Simulation summary

DFT (PBEsol) predicts that GaIn4P4As [Imm2] has a hole mass (harmonic mean over directions) of 0.096 m_e, a shear modulus (Hill average) of 33.42 GPa, a Young's modulus (Hill average) of 85.97 GPa, a Poisson's ratio (Hill average) of 0.286 and a Vickers hardness (empirical estimate) of 5.046 GPa. In the lab, YAs (Fm-3m) shows a volume of 24.21 Å³/atom (diffraction). DFT (PBEsol) gives rock-salt YAs [Fm-3m] a volume of 23.8 Å³ per atom. DFT (LDA) gives PtIr3Mo4 [Cmm2] a density of states within about 0.2 eV of the Fermi level of 0.567 states/eV per atom. DFT (r2SCAN) predicts that NbAu3SeS2Te [Cm] has a volume of 27.4 Å³ per atom. hybrid DFT (HSE06) predicts that PtNb2 [I4/mcm] has a lowest optical phonon at the zone centre (negative if imaginary) of 99.18 cm⁻¹. rVV10 predicts that MoZrS2Te2 [P3m1] has a volume of 24.5 Å³ per atom. SevenNet-l3i5 (machine-learned potential) gives CuCaF6 [R-3] (-1.6% biaxial strain in the (0001) plane) a lowest optical phonon at the zone centre (negative if imaginary) of 101.5 cm⁻¹. HISS gives Au3LiNa2C6 [R32] a bulk modulus of 41 GPa. rev-vdW-DF2 predicts that Ag3CdAu2Pd6 [I4mm] (remark: doubtful: it includes the strain energy of another functional's geometry) has a formation energy of -0.12 eV per atom. HSE06+BSE gives SrO4Br2 [Ccce] (on the lattice of SrO4Cl2) a binding energy of the lowest direct exciton of 1.843 eV. DFT (PBEsol) predicts that lutetium oxybromide (LuOBr) [P4/nmm] has a formation energy of -2.98 eV per atom. DFT (PBEsol) predicts that IrCdF6 [R-3] has a mean distance to the nearest neighbour of 1.976 Å, a lattice constant c of 14.55 Å and a mean distance from the Cd site to its 6 nearest neighbours of 2.231 Å.